DFT results

crystal & space group & system & theory & remark & result & experiment \\
\hline
Ga2SeS & - & neutral S-on-Se antisite in a sheet, 32-atom cell, from the pure elements & GGA-PBE & - & formation energy -0.13 eV & - \\
Ga2TeSe & R3m & sheet, 2 layers & PBE+D3(BJ) & - & hole mass (harmonic mean over directions) 0.208 m_e & - \\
magnesium hafnate (MgHfO$_{3}$) & R3c, #161 & neutral O interstitial ($\mathrm{O_{i}}$), 40-atom cell, from the pure elements & PW91 & doubtful: it includes the strain energy of another functional's geometry & formation energy 1.68 eV & - \\
α-GeTe & R3m & (11-20) surface, 10.4 Å film & PBE0@PBE & - & computed band gap 1.36 eV & bulk GeTe (R3m): optical gap 0.5 eV \\
PdPtSTe & R3m, #160 & sheet, 1 layer & r2SCAN+D3(BJ) & - & mean distance to the nearest neighbour 2.460 Å; height between the outermost atoms 3.777 Å; lattice constant a 3.788 Å & - \\
AlBNP & P3m1, #156 & - & HSE06@PBE & - & computed band gap 2.12 eV & - \\
LiCaGaAs$_{2}$(11-20) & P3m1, #156 & 4.2 Å film & GGA-PBEsol & - & computed smallest direct gap 1.400 eV & - \\
Cs$_{2}$PbCdBr$_{5}$Cl & P4/mmm, #123 & - & PET-OMat-S (machine-learned potential) & - & bulk modulus 22 GPa & - \\
HfTi3N4 & C2/m & (010) surface, 6.1 Å film & GGA-PBEsol & - & mean distance to the nearest neighbour 2.012 Å; distance between the film's outermost nuclei 4.529 Å; shortest distance between two atoms 1.944 Å & - \\
Ag$_{5}$Cu$_{2}$Al$_{5}$ & P3m1, #156 & Pb substitutional on Ag ($\mathrm{Pb_{Ag}}$) (next to 6 Ag and 6 Al), 20% Pb & DFT-LDA & - & density of states within about 0.4 eV of the Fermi level 0.373 states/eV per atom & - \\
iron palladium (FePd) & R-3m, #166 & - & GGA-PBE & - & net magnetic moment 1.61 μB per atom & Fe0.5Pd0.5 (alloy, Fm-3m): saturation moment per atom 1.604 μB \\
Zr$_{3}$SiO$_{8}$ & P-43m, #215 & neutral Si vacancy ($\mathrm{V_{Si}}$), 48-atom cell & r²SCAN & - & mean outward shift of the defect site's first shell of neighbours 0.294 Å; largest shift of a host atom 0.294 Å & - \\